With PBE+D3(BJ), we obtain for hexagonal ReTi2WS8 (space group P-6m2, hexagonal) (+0.8% biaxial strain in the (0001) plane) an a-axis lattice constant of 3.259 Å, a c-axis lattice parameter of 23.35 Å, a volumetric mass density of 5.585 g cm⁻³, an average nearest-neighbor distance of 2.413 Å, a distance from titanium to the closest atom in its first coordination shell of 2.407 Å and a longest center-to-vertex distance in the Ti coordination polyhedron of 2.425 Å.

With r²SCAN, we obtain for orthorhombic Re3B (space group Cmcm, orthorhombic) an a-axis lattice constant of 2.900 Å, a lattice constant b of 9.352 Å, a c-axis lattice parameter of 7.282 Å, a volumetric mass density of 19.15 g cm⁻³, an average nearest-neighbor distance of 2.230 Å and a distance from boron to the closest atom in its first coordination shell of 2.215 Å. Experiment gives it a = 2.89, b = 9.313, c = 7.258 Å (diffraction, on the paper's own axes) and a density of 19.355 g/cm³ (X-ray).

With GGA-PBEsol, we obtain for chalcopyrite copper indium disulfide (space group I-42d, tetragonal) (+1.5% uniaxial strain along [110]) an a-axis lattice constant of 5.530 Å, a c-axis lattice parameter of 10.94 Å, a volumetric mass density of 4.814 g cm⁻³, an average nearest-neighbor distance of 2.340 Å, a distance from indium to the closest atom in its first coordination shell of 2.486 Å and a longest center-to-vertex distance in the In coordination polyhedron of 2.490 Å. In experiments on unstrained CuInS2 (chalcopyrite, I-42d), a = 5.528, c = 11.08 Å (298 K) and the density is 4.75 g/cm³.

Calculations on RuCu4Al10 (space group R-3m) (+2.4% biaxial strain in the (0001) plane) with GGA-PBEsol yield an a-axis lattice constant of 4.155 Å, a c-axis lattice parameter of 49.33 Å, a volumetric mass density of 4.223 g cm⁻³, an average nearest-neighbor distance of 2.488 Å, a distance from copper to the closest atom in its first coordination shell of 2.474 Å and a longest center-to-vertex distance in the Cu coordination polyhedron of 2.550 Å.

With PBE+D3(BJ), we obtain for trigonal V2SSe2 (space group P-3m1, trigonal) (at 0.5 GPa) an a-axis lattice constant of 3.619 Å, a c-axis lattice parameter of 9.684 Å, a volumetric mass density of 4.413 g cm⁻³, an average nearest-neighbor distance of 2.269 Å, a distance from vanadium to the closest atom in its first coordination shell of 2.163 Å and a longest center-to-vertex distance in the V coordination polyhedron of 2.428 Å.

Calculations on YSc3AlInN6 (space group Pmm2) with GGA-PBEsol yield an a-axis lattice constant of 3.194 Å, a lattice constant b of 4.576 Å, a c-axis lattice parameter of 9.526 Å, a volumetric mass density of 5.362 g cm⁻³, an average nearest-neighbor distance of 2.221 Å and a distance from nitrogen to the closest atom in its first coordination shell of 2.145 Å.

Calculations on tetragonal NiHg2F6 (space group P4_2/mnm, tetragonal) with PBE+U yield an a-axis lattice constant of 5.132 Å and a c-axis lattice parameter of 10.49 Å.

With GGA-PBE, we obtain for Hf4Ni4Si7 (space group I4/mmm) an a-axis lattice constant of 12.88 Å and a c-axis lattice parameter of 5.105 Å. In the lab, it shows a = 12.87, c = 5.09 Å (Co4Zr4Ge7 type).

With GGA-PBEsol, we obtain for triclinic Ni3LiNa2O6 (space group P-1, triclinic) (-1.5% biaxial strain in the (010) plane) an a-axis lattice constant of 2.940 Å, a lattice constant b of 6.119 Å, a c-axis lattice parameter of 6.514 Å, a volumetric mass density of 4.902 g cm⁻³, an average nearest-neighbor distance of 1.958 Å and a distance from sodium to the closest atom in its first coordination shell of 2.201 Å.

With r²SCAN, we obtain for monoclinic InSc4YN6 (space group Cm, monoclinic) (+1% biaxial strain in the (100) plane) an a-axis lattice constant of 14.09 Å, a lattice constant b of 3.295 Å, a c-axis lattice parameter of 6.577 Å, a volumetric mass density of 5.225 g cm⁻³, an average nearest-neighbor distance of 2.246 Å and a distance from nitrogen to the closest atom in its first coordination shell of 2.193 Å.

Calculations on trigonal AlGa2InSe4 (space group P3m1, trigonal) (-2% biaxial strain in the (0001) plane) with PBE+D3(BJ) yield an a-axis lattice constant of 3.744 Å, a c-axis lattice parameter of 32.84 Å, a volumetric mass density of 4.976 g cm⁻³, an average nearest-neighbor distance of 2.496 Å, a distance from indium to the closest atom in its first coordination shell of 2.602 Å and a longest center-to-vertex distance in the In coordination polyhedron of 2.654 Å.

Calculations on LiB (space group P63/mmc) with GGA-PBEsol yield an a-axis lattice constant of 4.007 Å, a c-axis lattice parameter of 3.109 Å, a volumetric mass density of 1.363 g cm⁻³, an average nearest-neighbor distance of 1.934 Å, a distance from lithium to the closest atom in its first coordination shell of 2.314 Å and a longest center-to-vertex distance in the Li coordination polyhedron of 2.314 Å.

Calculations on LiMgPdSn (space group F-43m) with GGA-PBEsol yield an a-axis lattice constant of 6.426 Å, a volumetric mass density of 6.416 g cm⁻³ and an average nearest-neighbor distance of 2.783 Å. In experiments on it, a = 6.412 Å (powder X-ray diffraction).

Calculations on Ag2TaNbO6 (space group R3) with GGA-PBEsol yield an a-axis lattice constant of 5.479 Å, a c-axis lattice parameter of 13.82 Å, a volumetric mass density of 8.118 g cm⁻³, an average nearest-neighbor distance of 2.023 Å, a distance from niobium to the closest atom in its first coordination shell of 1.936 Å and a longest center-to-vertex distance in the Nb coordination polyhedron of 2.054 Å.

With GGA-PBE, we obtain for rhombohedral AlGaIn2O6 (space group R3, rhombohedral) (+0.8% biaxial strain in the (0001) plane) an a-axis lattice constant of 5.301 Å, a c-axis lattice parameter of 13.70 Å, a volumetric mass density of 6.310 g cm⁻³, an average nearest-neighbor distance of 1.983 Å, a distance from gallium to the closest atom in its first coordination shell of 1.973 Å and a longest center-to-vertex distance in the Ga coordination polyhedron of 2.146 Å.

With GGA-PBEsol, we obtain for CdMnTe2 (space group Cm) (+3% uniaxial strain along [100]) an a-axis lattice constant of 7.904 Å, a lattice constant b of 4.444 Å, a c-axis lattice parameter of 7.728 Å, a volumetric mass density of 5.531 g cm⁻³, an average nearest-neighbor distance of 2.706 Å and a distance from manganese to the closest atom in its first coordination shell of 2.673 Å.